| crystal | space group | functional | remark | result | observed |
|---|---|---|---|---|---|
| lawsonite (CaAl2Si2O7(OH)2·H2O) | Cmcm, orthorhombic | PBE | - | unit cell dimension a 5.898 angstrom; unit-cell edge length b 8.928 angstrom; length of lattice vector c 13.246 angstrom | a = 5.854, b = 8.797, c = 13.139 Å (diffraction, on the paper's own axes) |
| tetragonal mercurous chloride | I4/mmm, tetragonal | RPBE | it relaxed far from the starting structure | unit cell dimension a 5.645 angstrom; length of lattice vector c 11.294 angstrom | a = 4.478, c = 10.91 Å (calomel, tetragonal) |